First-principles data

Q: What does MACE-MPA-0 (machine-learned potential) give for tetragonal Ir5Sn7 intermetallic [I4mm] (-1.5% axial strain in the [001] direction)?
A: The V/N is 20.2 A^3/atom.

Task: estimate the WC result for hexagonal ZnS (zinc sulfide) [P63mc] (initialized in form 1 of P63mc).
Answer: V/N 19.1 A^3/atom
In the lab, ZnS (4-layer polytype, P63mc) shows a volume of 19.81 Å³/atom (diffraction).

Q: What does PET-MAD-S 1.6 (machine-learned potential) give for CuAu-ordered Ga2PAs [P-4m2]?
A: The V/N is 21.5 A^3/atom.

Q: What does MACE-MPA-0+D3(BJ) (machine-learned potential) give for SnO2 [P3121]?
A: The V/N is 15.8 A^3/atom.
In the lab, SnO2 (P42/mnm) shows a volume of 11.92 Å³/atom (diffraction).

Q: What does GGA-PBEsol give for monoclinic HfTi3Si2Ge2 [Pm] (pressurized to 3 GPa)?
A: The V/N is 15.4 A^3/atom.

Q: What does GGA-PBE give for tetragonal Pb2AlTaO6 (lead aluminum tantalum oxide) [P4/mmm]?
A: The V/N is 12.6 A^3/atom.

Task: estimate the PET-OMAD-S+D3(BJ) (machine-learned potential) result for Cs2AgSbCl6 double perovskite.
Answer: V/N 28.4 A^3/atom
Experiment gives it a volume of 30.32 Å³/atom (213 K, diffraction).

Task: estimate the PET-OMat-S (machine-learned potential) result for monoclinic ordered MnS0.5Se0.5 [C2/m] (+1.6% axial strain in the [001] direction).
Answer: V/N 17.8 A^3/atom

Q: What does rev-vdW-DF2 give for orthorhombic ordered ZnS0.5Se0.5 [Amm2]?
A: The V/N is 20.0 A^3/atom.

Q: What does PET-OMat-S (machine-learned potential) give for Mn2Ni4InSb [R-3m]?
A: The V/N is 13.8 A^3/atom.

Task: estimate the GGA-PBE result for tetragonal CaPd2Ge2 (calcium palladium germanide) [I4/mmm] (-1.5% equibiaxial strain in (001)).
Answer: V/N 19.1 A^3/atom

Task: estimate the PW91 result for cubic SrIr2 intermetallic [Fd-3m].
Answer: V/N 19.5 A^3/atom

Task: estimate the SevenNet-0 (machine-learned potential) result for Ga3Al2P5 [R3m].
Answer: V/N 20.9 A^3/atom

Q: What does PET-MAD-S 1.6 (machine-learned potential) give for orthorhombic Pb2SnS3 (lead tin sulfide) [Immm]?
A: The V/N is 26.1 A^3/atom.

Q: What does GGA-PBEsol give for trigonal Ga2NP [P3m1] (-0.5% equibiaxial strain in (0001))?
A: The V/N is 15.4 A^3/atom.

Task: estimate the PET-OMat-S (machine-learned potential) result for cubic VSe (vanadium selenide) [Fm-3m] (initially R-3m) (remark: not the ground state).
Answer: V/N 19.1 A^3/atom
Measurements on VSe (P63/mmc) find a volume of 16.59 Å³/atom (diffraction).

Task: estimate the GGA-PBEsol result for orthorhombic CuInAsCl [I212121].
Answer: V/N 24.1 A^3/atom

Task: estimate the SevenNet-l3i5 (machine-learned potential) result for hexagonal Ba2CuS3 (barium copper sulfide) [P-6].
Answer: V/N 35.5 A^3/atom

Q: What does r2SCAN+rVV10 give for monoclinic ordered GeS0.25Te0.75 [Pm] (+1.5% equibiaxial strain in (010))?
A: The V/N is 26.6 A^3/atom.

Task: estimate the SevenNet-l3i5 (machine-learned potential) result for trigonal MgSnN2 (magnesium tin nitride) [P3m1].
Answer: V/N 14.5 A^3/atom

Q: What does GGA-PBEsol give for K2AgSbBr6 [Fm-3m]?
A: The V/N is 33.3 A^3/atom.

Q: What does LAK give for Ta2CP [P63/mmc]?
A: The V/N is 13.8 A^3/atom.

Q: What does GGA-PBEsol give for D022 TaAl3?
A: The V/N is 15.6 A^3/atom.
In the lab, it shows a volume of 15.75 Å³/atom (293 K, diffraction).

Task: estimate the r²SCAN result for Pd5CaSe [P4/mmm].
Answer: V/N 17.1 A^3/atom

Task: estimate the rigid-ion Morse (force field) result for orthorhombic SrMgO2 (strontium magnesium oxide) [Pnma].
Answer: V/N 14.1 A^3/atom

Q: What does GGA-PBE give for cubic GaBi intermetallic [Pm-3m]?
A: The V/N is 25.8 A^3/atom.

Q: What does rSCAN give for cubic Rb2WCl6 (rubidium tungsten chloride) [Fm-3m]?
A: The V/N is 27.2 A^3/atom.
As measured, it has a volume of 27.42 Å³/atom (293 K, diffraction).

Q: What does GGA-PBEsol give for C11b WSi2?
A: The V/N is 13.4 A^3/atom.
In experiments on it, the volume is 13.48 Å³/atom (diffraction).

Q: What does GGA-PBEsol give for monoclinic NiAuIn2 intermetallic [P2/m]?
A: The V/N is 19.3 A^3/atom.

Task: estimate the rVV10 result for hexagonal WMoS2Te2 [P-6m2] (-4.5% axial strain in the [1-100] direction).
Answer: V/N 21.8 A^3/atom

Q: What does PET-OMat-S (machine-learned potential) give for hexagonal TaC (tantalum carbide) [P63mc]?
A: The V/N is 14.1 A^3/atom.
When TaC (Fm-3m) is measured, the volume is 11.04 Å³/atom (diffraction).

Task: estimate the GGA-PBE result for tetragonal Ba3TaTi2O9 (barium tantalum titanium oxide) [P4/mmm].
Answer: V/N 13.6 A^3/atom